Simulation summary

We ran r²SCAN+D3(BJ)-ATM on NaBiTi2O6 (P4mm) and found that its ΔHf is -2.67 eV per atom.
When VTe2 (R3m) (on the lattice of TaTe2) is calculated with HSE06, the magnetization M is 0.34 Bohr magnetons per atom.
We ran PBE0 on monoclinic ordered K0.5Na0.5AgC2N2 (P2/m, monoclinic) (under 8 GPa) and found that its theoretical bandgap is 4.23 eV.
When orthorhombic ZnSiAsP (I212121, orthorhombic) is calculated with PBEsol, the V/N is 19.9 Å3/atom.
When monoclinic Al4N3P (Pm, monoclinic) is calculated with rSCAN (remark: doubtful: it includes the strain energy of another functional's geometry), the ΔHf is -1.16 eV per atom.
When trigonal SrZnCu2As2 (P-3m1, trigonal) is calculated with PET-OMat-S (machine-learned potential), the ΔHf is -0.39 eV per atom.
We ran rVV10 on CdI2-type MnO2 (remark: without LO-TO splitting) and found that its ω_max(Γ) is 568 1/cm. Measurements on MnO2 (lambda, delithiated spinel, Fd-3m) find a highest zone-centre phonon of 640 cm⁻¹ (powder, ex situ Raman mapping).
We ran optPBE-vdW on trigonal RbSrBiBr6 (P312, trigonal) and found that its C33 is 13.49 GPa, its C44 is 5.36 GPa, its ν (Hill average) is 0.358, its longitudinal wave velocity of the polycrystalline aggregate is 2.227 km s⁻¹, its polycrystalline transverse sound velocity is 1.048 km s⁻¹ and its θD from elastic constants is 101.5 K.
When orthorhombic HfTaW2C4 (Cmmm, orthorhombic) is calculated with MS0, the V/N is 10.9 Å3/atom.
When orthorhombic ordered Hf0.75Ti0.25C (Cmmm, orthorhombic) is calculated with HSE06, the density of states within about 0.2 eV of the Fermi energy is 0.093 states/eV per atom, the arithmetic mean of the Voigt and Reuss shear moduli is 200.1 GPa, the Young's modulus E in the Hill approximation is 474.0 GPa, the ν (Hill average) is 0.185, the longitudinal wave velocity of the polycrystalline aggregate is 6.853 km s⁻¹ and the polycrystalline transverse sound velocity is 4.262 km s⁻¹.
We ran SevenNet-0 (machine-learned potential) on cubic K2TiRuO6 (Fm-3m, cubic) and found that its arithmetic mean of the Voigt and Reuss shear moduli is 80.22 GPa, its Young's modulus E in the Hill approximation is 207.8 GPa, its C11 is 275.2 GPa, its C12 is 116.1 GPa, its C44 is 80.67 GPa and its ν (Hill average) is 0.295.
When tetragonal AlB2P2As (I-4m2, tetragonal) (-1.5% (100) biaxial strain) is calculated with r2SCAN (remark: without LO-TO splitting), the ω_max(Γ) is 719 1/cm.
When tetragonal ordered Sn0.125Si0.875 (I-42m, tetragonal) is calculated with HSE06, the theoretical bandgap is 1.02 eV.
When TiRu2CN2 (Cm) is calculated with PBEsol, the V/N is 10.2 Å3/atom.
When Y5Co4Cu (P4/mmm) is calculated with rev-vdW-DF2 (remark: doubtful), the density of states within about 0.2 eV of the Fermi energy is 0.624 states/eV per atom, the spin polarisation near the Fermi level is -5.83 % and the largest atomic spin magnetic moment is 0.768 μB.
When tetragonal ordered MgGe0.5Si0.5As2 (I-4, tetragonal) is calculated with PET-OMat-S (machine-learned potential), the C44 is 38.30 GPa, the ν (Hill average) is 0.283, the longitudinal wave velocity of the polycrystalline aggregate is 4.914 km s⁻¹, the polycrystalline transverse sound velocity is 2.703 km s⁻¹ and the θD from elastic constants is 307.4 K.